Calculated properties

Ba2SnTiO6 in Fm-3m | QSGW | calculated band gap 5.8 eV
C2HgN2 in I-42d, at 6 GPa | LMBJ | calculated band gap 5.3 eV
orthorhombic bismuth selenide, +0.75% uniaxial strain along [010] | r2SCAN | calculated band gap 1.2 eV; vs measured: unstrained Bi2Se3 (quintuple-layer structure, R-3m): band gap = 0.3 eV (ARPES)
Ge3SiC4 in P-6m2, +2% uniaxial strain along [11-20] | CAM-B3LYP | calculated band gap 4.7 eV
VMnPt4Al2 in P4mm, +1.5% shear strain between [100] and [001] | r2SCAN | calculated band gap 0.0 eV
MgTlO6Cl in P312 | r2SCAN (remark: doubtful: two programs disagree under PBEsol) | calculated band gap 0.0 eV
niobium dioxide in I4_1/amd, +1.5% biaxial strain in the (001) plane | LDA | calculated band gap 0.0 eV; vs measured: unstrained NbO2 (I41/a): band gap = 0.88 eV
SnGe2SiSe8 in P-4 | HSE06 | calculated band gap 2.7 eV
Ni5Pd in P4/mmm, spins ferromagnetic | HSE06 | calculated band gap 0.0 eV
Al3As2Sb in P31m | HSE06 | calculated band gap 1.5 eV
C2N2O6Se2 in C2/c | LDA | calculated band gap 3.1 eV
YPd4Cu2Si in R-3m | v2-sregTM | calculated band gap 0.0 eV
C2H2N2S in Pnma | HSE06+D3(BJ) | calculated band gap 3.2 eV
TiMo3 in Fm-3m, at 5 GPa | PBEsol | calculated band gap 0.0 eV
Sr2Fe2CP2 in C2/m | MS-B86bl | calculated band gap 0.0 eV
Zn3Se2Te in I-4m2, +3% uniaxial strain along [100], other dimensions held | PBE0-1/3 | calculated band gap 3.0 eV
Hf2GeSiO8 in P-4m2, +0.5% biaxial strain in the (001) plane | GW (G0W0@PBEsol) | calculated band gap 4.9 eV
C2F6Se in P21/m, at 3 GPa | HSE06+D3(BJ) | calculated band gap 4.3 eV
cubic perovskite barium titanate | OFR2 | calculated band gap 1.9 eV; vs measured: band gap = 3.41 eV (thermal gap from high-temperature equilibrium conductivity (above 600 C), conductivity minimum vs PO2)
K2PbTa2O7 in I4/mmm | r2SCAN+rVV10 | calculated band gap 2.5 eV
K2SnSeTe in P2_1/m, +2.25% uniaxial strain along [010] | r2SCANh | calculated band gap 1.4 eV
CoIn6 in P4/mmm, -2% uniaxial strain along [100] | HISS | calculated band gap 0.0 eV
CaAg2Si2 in I4/mmm, -1.2% biaxial strain in the (100) plane | HSE06 | calculated band gap 0.0 eV
indium monosulfide in Pnnm | WC | calculated band gap 1.6 eV; vs measured: band gap = 1.9 eV (single crystal, 300 K, optical measurements)